DFT results

| Formula | Space group | Case | Method | Remark | Result | lab value |
|---|---|---|---|---|---|---|
| CrNi3B4 | Cmc21 | - | DFT (r2SCAN) | - | bulk elastic modulus 258 GPa | - |
| beta-Mn2V2O7 | C2/m | - | DFT (HSE06) | - | HSE06 band gap before the G0W0 quasiparticle correction 2.17 eV | - |
| orthorhombic Li3LuRh4 | Cmmm, #65 | - | DFT (r2SCAN) | - | magnetization M 0.0 μB/atom | - |
| triclinic CsP3O8 | P1, #1 | - | DFT (r2SCAN) | - | ΔE_f -2.2 eV/atom | - |
| BaMnFe3O7 | Cc | - | r2SCAN+U | - | ρ_calc 4.90 g/cc; decomposition energy ΔE_d (compound minus competing phases) 11 meV atom⁻¹ | - |
| berlinite (aluminium phosphate) | - | - | G0W0@r2SCAN, before the exciton | - | calculated G0W0 band gap without excitonic effects 9.71 eV | - |
| monoclinic LiHgInPb | P2/m, #10 | - | DFT (r2SCAN) | - | magnetization M 0.0 μB/atom | - |
| orthorhombic Fe2NiPd2Pt3 | Pmmm, #47 | - | DFT (r2SCAN) | - | ΔE_f -0.2 eV/atom | - |
| PbFCl-type europium fluorobromide | - | - | hybrid DFT (HSE06) | - | calculated energy band gap 3.3 eV | - |
| monoclinic Rb3LuO3 | C2/m, #12 | - | hybrid DFT (HSE06) | - | calculated smallest direct gap 3.46 eV; ρ_calc 4.80 g/cc | - |
| rhombohedral Ca4Ni3C8 | R-3m, #166 | ISPIN = 1 | r2SCAN+rVV10 | - | ΔE_f 0.1 eV/atom | - |
| cubic TbHoAl4 | F-43m, #216 | - | DFT (r2SCAN) | 4f moments left out | magnetization M 0.0 μB/atom | - |
| monoclinic FeScTa2O8 | P2/m, #10 | - | r2SCAN+U | - | largest atomic magnetic moment 4.05 Bohr magnetons; magnetic polarization J 0.00 T; energetic preference for ferromagnetism over the lowest-lying alternative ordering -2 meV per magnetic atom | - |
| hexagonal LiYGe | P-62m, #189 | ISPIN = 1 | DFT (r2SCAN) | - | V/N 20 Å³/atom | - |
| cubic KAg | Pm-3m, #221 | - | DFT (r2SCAN) | - | ρ_calc 3.69 g/cc; atomisation energy per atom 1.72 eV/atom; total DOS at the Fermi energy 0.16 per eV per atom | - |
| Li7N2Br | R-3m | start: r²SCAN | G0W0@r2SCAN | - | smallest direct energy gap from single-shot GW with r²SCAN orbitals and eigenvalues 3.03 eV; direct QP gap minus fundamental QP gap (G_0W_0 from r2SCAN) 0.06 eV | - |
| monoclinic lithium metaphosphate (LiPO3) | C2/c, #15 | - | DFT (r2SCAN) | - | ρ_calc 2.75 g/cc; decomposition energy ΔE_d (compound minus competing phases) -64 meV atom⁻¹; atomisation energy per atom 5.15 eV/atom | LiPO3 (phase not stated): density = 2.461 g/cm³ |
| L12 Pd3Pb | - | - | DFT (r2SCAN) | - | ΔE_f -0.3 eV/atom | formation enthalpy = -118.4 kJ/mol (high-temperature direct synthesis calorimetry) |
| rhombohedral gadolinium chloride (GdCl3) | R-3c, #167 | - | DFT (r2SCAN) | - | ρ_calc 3.72 g/cc; decomposition energy ΔE_d (compound minus competing phases) 29 meV atom⁻¹; atomisation energy per atom 4.55 eV/atom | GdCl3 (P63/m): density = 4.412 g/cm³ |
| BeB3P3O13 | P1 | - | DFT (r2SCAN) | - | ρ_calc 2.63 g/cc; decomposition energy ΔE_d (compound minus competing phases) 83 meV atom⁻¹; atomisation energy per atom 5.92 eV/atom | - |
| cubic UCo2 | Fd-3m, #227 | - | DFT (r2SCAN) | - | ρ_calc 14.50 g/cc; decomposition energy ΔE_d (compound minus competing phases) 10 meV atom⁻¹; atomisation energy per atom 5.06 eV/atom; total DOS at the Fermi energy 0.85 per eV per atom | density = 13.83 g/cm³ (C15) |
| triclinic K2MgB7P9 | P1, #1 | - | r2SCAN+rVV10 | - | modulus of rigidity (G) 43 GPa; Young's modulus (Y) 105 GPa | - |
| rhombohedral MnZrO3 | R3c, #161 | - | hybrid DFT (HSE06) | - | calculated energy band gap 4.5 eV | - |
| tetragonal Pb2PaO4I | P4/mmm, #123 | - | hybrid DFT (HSE06) | - | calculated smallest direct gap 3.05 eV | - |
| hexagonal CaIn2P2 | P6_3/mmc, #194 | - | r2SCAN+rVV10 | - | ρ_calc 4.49 g/cc; decomposition energy ΔE_d (compound minus competing phases) -67 meV atom⁻¹; atomisation energy per atom 3.69 eV/atom | - |
| rhombohedral Y2CuCoO6 | R-3, #148 | - | r2SCAN+rVV10 | - | ΔE_f -2.5 eV/atom | - |
| Na2AgGdBr6 | C2 | - | r2SCAN+rVV10 | - | ΔE_f -1.6 eV/atom | - |
| tetragonal K2Cu3FeS4 | P4_2/nnm, #134 | - | DFT (r2SCAN) | - | ρ_calc 3.88 g/cc; decomposition energy ΔE_d (compound minus competing phases) -37 meV atom⁻¹; atomisation energy per atom 3.80 eV/atom | - |
| γ-yttrium pyrosilicate | - | - | the RPA on formation and cohesion (on PBEsol's orbitals) | - | E_coh (RPA) 6.53 eV/atom; RPA-calculated E_form -3.49 eV/atom | - |
| monoclinic thorium pyrophosphate (ThP2O7) | P2_1/m, #11 | - | r2SCAN+rVV10 | - | calculated energy band gap 5.9 eV | - |
| pyrochlore ytterbium titanate | - | - | DFT (r2SCAN) | - | V/N 11 Å³/atom | volume = 11.48 Å³/atom (293 K, diffraction) |
| LiTlHgSe2 | I-4m2 | - | hybrid DFT (HSE06) | - | calculated energy band gap 1.6 eV | - |